ordered Cd₀.₂₅Zn₀.₇₅S in Amm2, +1.6% biaxial strain in the (001) plane by B3LYP => calculated band gap 3.09 eV; vs measured: Cd0.25Zn0.75S (alloy, P63mc): band gap = 3.2 eV (film, optical absorption)
ordered InAs₀.₂₅Sb₀.₇₅ in R3m by PBEsol => volume per atom 33.0 Å^3/atom
Nb-Pt compound NbPt₃ in P4/mmm by PBEsol => calculated band gap 0.00 eV
vanadium aluminum carbide (VAlC₂) in P3m1 by PBEsol (remark: without LO-TO splitting) => ω_max(Γ) 704 1/cm
BaPbS2 in Pm by r²SCAN => lowest zone-center optical phonon frequency (negative if imaginary) 51.09 1/cm
MnCo2In in Fm-3m by PBEsol+SOC => density of states within about 0.2 eV of the Fermi energy 1.040 states/eV per atom, largest single-site spin moment (m_max) 3.025 μ_B, maximum magnitude of the site-projected orbital moment 0.022 μ_B
FrTl₂NbSe₃S in Cm by PBEsol => hole conductivity effective mass (directional harmonic mean) 0.554 m0, Hill-averaged shear modulus GH 7.19 GPa, VRH-averaged elastic modulus E 19.18 GPa, ω_max(Γ) of the simulation cell 428.6 1/cm, mixing enthalpy with respect to I4̄2m FrTl₂NbS₄ and I4̄2m FrTl₂NbSe₄ -4.764 meV atom⁻¹, Poisson's ratio νH in the Hill approximation 0.334
rubidium zinc hydride (Rb₂ZnH₄) in I4/mmm by LDA => hole conductivity effective mass (directional harmonic mean) 0.477 m0, Hill-averaged shear modulus GH 15.15 GPa, VRH-averaged elastic modulus E 37.84 GPa, elastic tensor component C11 50.90 GPa, elastic tensor component C12 21.93 GPa
rock-salt zirconium nitride in Fm3̄m, +2.4% uniaxial strain along [001] by LDA => volume per atom 11.8 Å^3/atom; vs measured: unstrained ZrN (Fm-3m): volume = 11.99 Å³/atom (diffraction)
Mn-Fe-Sn compound MnFeSn₂ in Fm3̄m by PBEsol => Debye temperature from elastic constants 149.0 K
thallium barium platinum oxide (Tl₂BaPtO₄) in I4̄m2 by MACE-MPA-0 (machine-learned potential) => volume per atom 18.9 Å^3/atom
ordered Sr₀.₇₅Ca₀.₂₅S in Cmmm by HSE06+BSE => index of refraction n at a wavelength of 589 nm accounting for electron-hole attraction 2.369
ordered SrSe₀.₅Te₀.₅ in R3̄m by r²SCAN => volume per atom 34.2 Å^3/atom
Nb-Os-Sn compound Nb₂Os₃Sn₂ in R3m by mBEEF (remark: doubtful: the gap is so narrow that the bands may be inverted) => electron band mass 0.31 m0
GeP (germanium phosphide) in R3̄m by MS-B86bl => density of states within about 0.2 eV of the Fermi energy 0.050 states/eV per atom
ZnPbBiSb in Cc by PBEsol => isotropic aggregate VS 1.417 km/s, Debye temperature from elastic constants 146.3 K